Simulation summary

Q: What does GGA-PBEsol give for cubic CsI<sub>3</sub>Sn?
A: The volume is 46.7 Å³ per atom.
In experiments on CsI3Sn (Pnma), the volume is 43.59 Å³/atom (300 K, diffraction).